According to DFT-r2SCAN, ordered Sr0.25Ca0.75Cu in P3m1 has a bulk modulus K of 30 GPa.

At the DFT-r2SCAN level, Co5Cu in Cmmm shows a bulk modulus K of 200 GPa.

According to DFT-PBEsol, SnTiScN in P-3m1 has a bulk modulus K of 133 GPa.

According to DFT-PBEsol, CeAsSb in P4/nmm has a bulk modulus K of 79 GPa.

At the rev-vdW-DF2 level, SiSb4Se7 in P-3m1 shows a bulk modulus K of 39 GPa.

According to DFT-r2SCAN, BiCoRh2 in I4/mmm has a bulk modulus K of 167 GPa.

At the DFT-PBEsol level, ordered Sn0.8Ge0.2Te in R-3m shows a bulk modulus K of 49 GPa. When Sn0.8Ge0.2Te (alloy, Fm-3m) is measured, the bulk modulus is 36.89 GPa (diamond-anvil synchrotron X-ray diffraction at room temperature).

According to rev-vdW-DF2, α-SnSe in Pnma has a bulk modulus K of 30 GPa. Measurements on it find a bulk modulus of 39.8 GPa (GeS-type orthorhombic (Phase I), powder, 300 K, EOS fit to synchrotron XRD P-V data).

According to DFT-r2SCAN, CuNi2Sc3 in P-3m1 has a bulk modulus K of 109 GPa.

According to EAM (force field), TiCo6Al6 in Immm has a bulk modulus K of 79 GPa.

At the DFT-HSE06 level, PbRb2Se2O8 in R-3m shows a bulk modulus K of 36 GPa.

At the DFT-PBEsol level, ZnTa2 in Fmmm shows a bulk modulus K of 173 GPa.

According to DFT-PBEsol, InKF3 in R-3 has a bulk modulus K of 34 GPa.

According to PET-OMat-S (machine-learned potential), Al5CuIrNb in P3m1 has a bulk modulus K of 125 GPa.

At the PET-OMAD-S+D3(BJ) (machine-learned potential) level, ordered InI0.5Br0.5 in C2/m shows a bulk modulus K of 24 GPa.

At the DFT-r2SCAN level, Cu3V4LuO12 in Im-3 shows a bulk modulus K of 242 GPa.